DFT results

Formula & Symmetry & System & Theory & Remark & Result & lab value \\
\hline
4H-silicon carbide & - & - & r2SCAN meta-GGA & - & formation energy -0.30 eV atom⁻¹ & formation enthalpy -66.6 kJ/mol (4H) \\
CsF$_{7}$PbZr & C2/m & - & r2SCAN meta-GGA & - & magnetic moment per atom 0.00 Bohr magnetons per atom & - \\
HgTe$_{2}$Ti & P6$_{3}$/mmc & - & r2SCAN meta-GGA & - & mass density 6.96 g/cm^3; formation energy with respect to competing phases 99 meV per atom; cohesive energy of the solid 2.94 eV atom⁻¹ & - \\
Pd2CuAg4Au2 & C2/m & - & r2SCAN+rVV10 & - & mass density 12.79 g/cm^3; formation energy with respect to competing phases 50 meV per atom; cohesive energy of the solid 3.76 eV atom⁻¹; electronic DOS g(E$_{F}$) 0.30 per eV per atom & - \\
potassium orthosilicate & C2/c & - & r2SCAN meta-GGA & - & average volume per atom 17.6 A^3/atom & K4SiO4 (P21/c): volume 17.59 Å³/atom (diffraction) \\
Cs4NaGdO4 & P21212 & - & r2SCAN meta-GGA & the magnetic order is undecided & magnetic moment per atom 0.70 Bohr magnetons per atom & - \\
Zn4B6O12S & I-43m & - & r2SCAN+rVV10 & - & mass density 4.15 g/cm^3; formation energy with respect to competing phases -32 meV per atom; cohesive energy of the solid 5.86 eV atom⁻¹ & - \\
Cd3ZnTe4 & P-43m & - & r2SCAN+rVV10 & - & average volume per atom 34.2 A^3/atom & - \\
BaBiIO$_{2}$ & Cmcm & start: r²SCAN & GW (G0W0 from r2SCAN) & - & calculated E$_{g}$ 4.67 eV & - \\
O$_{6}$PbTeZn & P312 & - & r2SCAN+rVV10 & - & magnetic moment per atom 0.00 Bohr magnetons per atom & - \\
AuAl$_{2}$ (C$_{1}$) under conditions of aluminum richness 0 & - & - & VASP (PBEsol) & - & dominant-facet area fraction 45.4 %; average work function 4.38 eV; averaged surface stress -0.119 N/m & - \\
IrTh & Cmcm & - & DFT (PBEsol) & - & formation energy -0.93 eV atom⁻¹ & - \\
TiN/HfO$_{2}$(1.8 nm)/SiO$_{2}$(0.4 nm) MOS structure whose oxygen plane contains 3 N & - & - & drift-diffusion with the PBEsol barrier (HSE06 oxide band edges) & - & V$_{GS}$(th) -0.0243 V; channel sheet charge density 15.5 10¹²/cm² & - \\
SbThTi & I4/mmm & without spin polarization & r2SCAN+rVV10 & - & formation energy -0.67 eV atom⁻¹ & - \\
KLaNaNbO$_{5}$ & P4/nmm & - & r2SCAN meta-GGA & - & magnetic moment per atom 0.00 Bohr magnetons per atom & - \\
CaF$_{5}$Rh & C2/c & element: Rh & PBEsol+U+V (U and V by linear response) & - & maximum atomic moment m$_{max}$ within PBEsol+U+V 0.00 μ_B & - \\
SiMe2(OMe)(NMe2), 200 °C & - & - & our DFT code (PBE-D3) & - & saddle-point energy on oxide 0.23 eV; ΔE$_{r}$ on the oxide surface -0.69 eV & - \\
lithium aluminum disulfide & P3m1 & - & r2SCAN meta-GGA & - & mass density 2.36 g/cm^3; formation energy with respect to competing phases 103 meV per atom; cohesive energy of the solid 4.14 eV atom⁻¹ & - \\
Al$_{8}$Co$_{7}$ & P4/m & - & BEEF-vdW & - & average volume per atom 11.9 A^3/atom & - \\
polonium dioxide & Fm$\bar{3}$m & - & r2SCAN meta-GGA & - & mass density 9.87 g/cm^3; cohesive energy of the solid 3.63 eV atom⁻¹ & density 8.96 g/cm³ \\
RhSiZr & Pnma & - & r2SCAN meta-GGA & - & magnetic moment per atom 0.00 Bohr magnetons per atom & - \\
C-terminated 3C-SiC(111) surface fully covered with H, N and OH in a 1:1:1 ratio (ε = −0.5%) & - & - & our DFT code (r2SCAN) & - & ionization potential 5.51 eV; electron affinity χ 3.83 eV & - \\
O$_{5}$PbSi$_{2}$ & Pmn2$_{1}$ & - & r2SCAN+rVV10 & - & formation energy -2.60 eV atom⁻¹ & - \\
BCNiTh & P4/nmm & - & r2SCAN meta-GGA & - & magnetic moment per atom 0.00 Bohr magnetons per atom & - \\